LDA predicts that tetragonal Ba<sub>2</sub>TiTaO<sub>6</sub> in No. 123 has a heat of formation of -3.68 eV per atom.

PBEsol gives TaNb5N6 in Pmm2 (+2% uniaxial strain along [100]) a calculated band-gap energy of 0.00 eV.

SevenNet-l3i5 (machine-learned potential) predicts that Fe2NiPtB4 in Pm (biaxially strained by -1% in the (001) plane) has a strain energy E<sub>s</sub> of 2.182 meV atom⁻¹ and a mean in-plane normal stress in the tension-positive convention of -3.909 GPa.

PBE predicts that Ba2InTaO6 in P4/mmm (remark: doubtful) has an effective mass of electrons of 0.45 m_e.

As measured, Ti (P63/mmc) has a volume of 17.64 Å³/atom (diffraction). EAM (force field) gives α-Ti in P63/mmc an atomic volume of 17.9 Å3/atom.

PBE gives orthorhombic AlSc<sub>2</sub>N<sub>3</sub> in No. 71 (uniaxial strain ε = +1% along [001]) a strain energy E<sub>s</sub> of 1.227 meV atom⁻¹ and a σ (uniaxial, tension positive) of 3.853 GPa.

r2SCAN gives triclinic Mg<sub>8</sub>CoNiO<sub>10</sub> in No. 1 a largest atomic spin magnetic moment of 2.640 μB.

MACE-MPA-0 (machine-learned potential) gives In3GaSb4 in Cm (-1.5% biaxial strain in the (001) plane) an atomic volume of 33.9 Å3/atom.